Simulation summary

Formula & Space group & System & Method & Remark & Result & observed \\
\hline
MgSiO$_{3}$ (magnesium metasilicate) & C2/m & - & HSE06@PBE & - & computed band gap E$_{g}$ 6.57 eV & MgSiO3 (enstatite, Pbca): band gap 8.8 eV (300 K, normal-incidence specular reflectance) \\
ZrSi2 & Cmcm & Ge substituting for Si (next to 4 Si and 4 Zr), 12.5% Ge & r2SCAN meta-GGA & - & unit-cell edge length a 3.705 Å; lattice parameter b 14.90 Å; unit-cell parameter c 3.680 Å; doped-site bond distance d$_{avg}$, averaged over the 8 nearest neighbours 2.728 Å; atomic volume change ΔΩ/Ω$_{0}$ 1.078 % & - \\
elpasolite Cs2KScCl6 & Fm-3m & (110) surface, 15.7 Å film & DFT-LDA & - & EA 3.02 eV & - \\
W$_{4}$Te$_{3}$SSe$_{4}$ & Pm & - & r2SCAN meta-GGA & - & effective mass of electrons 0.49 mₑ & - \\
Mg$_{4}$PbCaS$_{6}$O$_{24}$ & P$\bar{3}$ & - & LAK & - & computed band gap E$_{g}$ 5.60 eV & - \\
NiPtCoMn & Imma & - & DFT (PBEsol) & - & Mn–neighbour distance averaged over the 12 closest atoms 2.572 Å & - \\
D0c AlPt$_{3}$ & - & Cd on the Al site ($\mathrm{Cd_{Al}}$), on 1 of 8 sublattice sites & DFT (PBE) & doubtful & energy of substitution 2.44 eV & - \\
W$_{2}$PN$_{3}$ & Cm & - & r2SCAN meta-GGA & - & transverse elastic wave velocity in the polycrystal 3.895 km s⁻¹; Θ$_{D}$ (elastic) 579.6 K & - \\
ordered SnS$_{1.25}$Se$_{0.75}$ & Cm & neutral Se vacancy ($\mathrm{V_{Se}}$) (site 2 of 2), 24-atom supercell, elemental reference states & MACE-MPA-0+D3(BJ) (machine-learned potential) & - & formation energy E$_{f}$ 1.63 eV & - \\
TiScN$_{2}$ & Pmmn & (010) face, 6.6 Å slab & MACE-MPA-0 (machine-learned potential) & - & E$_{surf}$ 1.47 J m-2 & - \\
Al$_{2}$CrMnO$_{4}$Cl$_{4}$ & Fmm2 & 2D sheet, 1-layer slab & rVV10 & doubtful & ionization potential 6.20 eV & - \\
In5AlGa2Te8 & C2 & - & PET-OMat-S (machine-learned potential) & doubtful: the cell and its end members may not have kept one structure & mixing energy relative to In$_{5}$Ga$_{3}$Te$_{8}$ and In$_{5}$Al$_{3}$Te$_{8}$ in the C2 structure 34.18 meV/atom & - \\
GeC3Si12 & Pm & - & PET-OMAD-S (machine-learned potential) & - & heat of formation 0.22 eV atom⁻¹ & - \\
antifluorite Li2Se & Fm-3m & (111) surface, 6.9 Å film & DFT-LDA & - & ionization potential 4.82 eV & - \\
GaAl$_{2}$In$_{3}$Sb$_{6}$ & C2 & - & DFT (PBEsol) & - & heat of formation -0.08 eV atom⁻¹ & - \\
In$_{2}$SrP$_{2}$ & P6$_{3}$/mmc & (11$\bar{2}$0) face, 8.2 Å slab & DFT (PBEsol) & - & EA 3.31 eV & - \\
TaHf$_{2}$C$_{3}$ & Immm & neutral C vacancy ($\mathrm{V_{C}}$) (site 2 of 2), 30-atom supercell, elemental reference states & PET-MAD-S 1.6 (machine-learned potential) & - & formation energy E$_{f}$ 1.43 eV & - \\
NiRuGe$_{2}$ & P2$_{1}$ & (100) face, 9.5 Å slab & DFT (PBE) & - & average distance from each atom to its closest neighbor 2.431 Å; film thickness measured between the outermost atomic centers 8.162 Å; shortest nearest-neighbor distance 2.375 Å & - \\
alpha-PbO2-type tin(IV) oxide & - & (100) face, 9.5 Å slab & HSE06@PBE & - & ionization potential 9.28 eV & SnO2 (rutile, P42/mnm): ionisation energy 8.5 eV \\
Ga$_{3}$PAs$_{2}$ & Imm2 & (100) face, 5.9 Å slab & DFT (PBEsol) & - & EA 4.94 eV & - \\
ordered AlAs$_{0.5}$Sb$_{0.5}$ & P3m1 & neutral Al on the As site ($\mathrm{Al_{As}}$) (site 2 of 3), 48-atom supercell, elemental reference states & r2SCAN+D4 & doubtful: it includes the strain energy of another functional's geometry & formation energy E$_{f}$ 3.45 eV & - \\
CsSrCl3 & Cmcm & - & PBE+D3 & - & computed minimum direct energy gap 5.629 eV & - \\
VBiC$_{2}$ & P3m1 & Zr on the vanadium site ($\mathrm{Zr_{V}}$) (5-fold site), 12.5% Zr doping & PBE+D3(BJ) & - & unit-cell edge length a 3.494 Å; unit-cell parameter c 11.96 Å; doped-site bond distance d$_{avg}$, averaged over the 5 nearest neighbours 2.211 Å; atomic volume change ΔΩ/Ω$_{0}$ 2.821 % & - \\
Ga$_{4}$SbAs$_{2}$P & P$\bar{4}$2m & - & DFT (PBE) & - & Γ-point frequency of the computational cell's topmost phonon branch 308.3 cm^-1; mixing energy relative to Ga$_{4}$As$_{3}$P and Ga$_{4}$Sb$_{3}$P in the P$\bar{4}$3m structure 19.44 meV/atom & - \\
BaSr2Zr2SnO9 & Cmmm & - & DFT (PBE) & - & heat of formation -2.90 eV atom⁻¹ & - \\
Cs3Bi2Br9 & P-3m1 & - & MACE-MPA-0 (machine-learned potential) & - & volume per atom 42.1 Å³ per atom & volume 38.79 Å³/atom (diffraction) \\
GaAl$_{2}$B$_{3}$N$_{3}$P$_{3}$ & P31m & - & revPBE & - & heat of formation -0.54 eV atom⁻¹ & - \\
MoSiC$_{2}$ & P3m1 & (11$\bar{2}$0) face, 4.6 Å slab & DFT (PBEsol) & - & E$_{surf}$ 2.15 J m-2 & - \\
ScTaO$_{4}$ (scandium orthotantalate) & I4$_{1}$md & (110) face, 7.1 Å slab & DFT (PBEsol) & - & E$_{surf}$ 1.15 J m-2 & - \\
Al$_{3}$Ga$_{2}$P$_{2}$As$_{3}$ & Cm & (010) face, 5.9 Å slab & PBE+D3 & doubtful: it includes the strain energy of another functional's geometry & E$_{surf}$ 0.95 J m-2 & - \\
CoSc$_{3}$C$_{4}$ & Immm & (100) face, 3.4 Å slab & DFT-LDA & - & work function φ 2.94 eV & - \\
TiVGeSi3 & C2 & (100) surface, 4.2 Å film & WC & doubtful: it includes the strain energy of another functional's geometry & E$_{surf}$ 1.77 J m-2 & - \\